First-principles data

sphalerite-type CdSe by HSE → a-axis length 6.144 Å, D_calc 5.481 g/cm^3, mean nearest-neighbour distance 2.660 Å, average distance from Cd to its 4 nearest neighbors 2.660 Å [experiment: a = 6.05 Å (cubic, 300 K), density = 5.74 g/cm³ (zincblende, 300 K)]
YVO4 [No. 141], Pt substituting for Y (Pt_Y), 1-in-6 replacement by HSE → a-axis length 7.170 Å, c lattice constant 6.250 Å, average bond length at the dopant site (8 nearest neighbors) 2.586 Å, relative change in volume per atom 1.073 %
SrNi2Ga2, (001) film, about 9 Å thick (on the ordered crystal's own axes) by GGA-PBEsol → a-axis length 5.601 Å, b lattice parameter 10.34 Å, mean nearest-neighbour distance 2.458 Å, height difference Δz between the highest and lowest atoms 8.373 Å
PbZnSeTe [No. 156] by HSE06+D3 → a-axis length 4.200 Å, c lattice constant 16.83 Å, D_calc 6.189 g/cm^3, mean nearest-neighbour distance 2.680 Å, average interlayer spacing 8.414 Å
Hf2Pt2S3Se5 [No. 156] by r²SCAN+D3(BJ) → a-axis length 3.673 Å, c lattice constant 23.04 Å
B2 RuAl [No. 221], Au substituting for Al (AuAl), 1-in-16 replacement by r²SCAN → a-axis length 2.994 Å, average bond length at the dopant site (8 nearest neighbors) 2.615 Å, relative change in volume per atom 1.208 %
NaN3 [R-3m] by r²SCAN → a-axis length 3.611 Å, c lattice constant 15.25 Å [experiment: a = 3.646, c = 15.223 Å (diffraction)]
Pt2Al, (100) thin film, around 11 Å in thickness by GGA-PBEsol → a-axis length 4.062 Å, b lattice parameter 7.916 Å, mean nearest-neighbour distance 2.557 Å, height difference Δz between the highest and lowest atoms 9.942 Å
AlB2As3 [P3m1], Te substituting for As (next to 3 Al and 1 B), 1 in 27 by r²SCAN → a-axis length 3.578 Å, c lattice constant 9.064 Å, average bond length at the dopant site (4 nearest neighbors) 2.461 Å, relative change in volume per atom 0.730 %
hexagonal HfB2, F substituting for B (FB), 1-in-16 replacement by r²SCAN → a-axis length 3.189 Å, c lattice constant 3.483 Å, average bond length at the dopant site (3 nearest neighbors) 1.953 Å, relative change in volume per atom 3.337 %
In2Al2AsSb3 [Pm], Ga substituting for In (next to 4 Sb), 1 in 8 by r²SCAN → a-axis length 7.186 Å, b lattice parameter 4.371 Å, c lattice constant 7.614 Å, average bond length at the dopant site (4 nearest neighbors) 2.638 Å, relative change in volume per atom -1.245 %
KCl2 [No. 12] by HSE → a-axis length 20.59 Å, b lattice parameter 4.398 Å, c lattice constant 4.480 Å, D_calc 1.806 g/cm^3, mean nearest-neighbour distance 2.697 Å, β angle of the conventional unit cell 94.34 deg